{"formula": "high quartz (silicon(IV) oxide)", "case": "under biaxial strain of -2% in the (0001) plane", "xc": "BKS (force field)", "cell volume per atom [A^3/atom]": 14, "experimental value": "unstrained SiO2 (P6222): volume = 13.23 Å³/atom (diffraction)"}
{"formula": "rocksalt baria", "sg": "Fm-3m, #225", "xc": "DFT-PBE", "cell volume per atom [A^3/atom]": 22}
{"formula": "As1 Mg2 Rb1 Se1", "sg": "I-4m2, #119", "case": "under biaxial strain of -0.5% in the (001) plane", "xc": "PBEsol+D3", "cell volume per atom [A^3/atom]": 31}
{"formula": "WMoN2 (tungsten molybdenum nitride)", "sg": "P3m1, #156", "case": "under biaxial strain of -1% in the (0001) plane", "xc": "DFT-PBE", "cell volume per atom [A^3/atom]": 10}